Formula	Symmetry	Case	Theory	Largest local spin magnetic moment μ_spin [μB]	experimental value
Fe21Pb2Ge6	Fm-3m	-	GGA-PBE	3.020	-
Cr1 S4 V1	P2/m	-4.5% biaxial strain in the (001) plane	optB88-vdW	1.312	-
Cr2 O6 Rb1 Y1	P4/mmm	spins alternating (110) planes	HSE06	1.790	-
Cd1 Mn1 Te2	Cmmm	-	PBE0	4.468	-
Ni1 Ta1 V1	Amm2	-	GGA-PBE	0.000	-
Co6MnO8	R-3m	-	r²SCAN	2.940	-
La2 O6 Sc1 Ti1	R3̄	-	GGA-PBEsol	0.839	-
Cr1 P1 S4	C2/m	-2.25% biaxial strain in the (001) plane, other dimensions held	r²SCAN	2.731	unstrained Cr1 P1 S4 (C2/m): ordered moment = 2.8 μB (for Cr, 3 K, neutron powder diffraction)